Formula; Space group; Case; Functional; Result; expt.
Ba2TiSnO6; P4/mmm; at 5 GPa; rigid-ion Morse (force field); volume 13 Å^3/atom; -
Mn2NiCd; P4/mmm; -; PET-OMat-S (machine-learned potential); "shear modulus (VRH average) 43.18 GPa; polycrystalline Young's modulus (Hill) 112.6 GPa; elastic stiffness coefficient c11 133.3 GPa; elastic stiffness coefficient c12 58.77 GPa; elastic stiffness coefficient c13 87.85 GPa; elastic stiffness coefficient c33 130.2 GPa"; -
HfFe6Ga6; Immm; +3% biaxial strain in the (001) plane; DFT (LDA); volume 13 Å^3/atom; -
ordered NbW0.5Mo0.5S4; P-6m2; +0.5% uniaxial strain along [11-20]; rev-vdW-DF2; volume 19 Å^3/atom; -
ZrTi4Nb3N8; R3m; at 5 GPa; DFT-PBEsol; N(E) within ~0.4 eV of E_F 0.399 states/eV per atom; -
CuNiO2; Pmmm; -; PET-OMat-S (machine-learned potential); volume 9 Å^3/atom; -
β-Si3N4; P63/m; -; DFT-r2SCAN; volume 10 Å^3/atom; volume = 10.39 Å³/atom (200 K, diffraction)
SiO2; P213; +2.4% uniaxial strain along [110], other dimensions held; DFT-PBEsol; "average nearest-neighbor distance ⟨d_NN⟩ 1.618 angstrom; shortest O nearest-neighbour distance 1.616 angstrom; maximum distance from O to its first-shell neighbors 1.620 angstrom"; -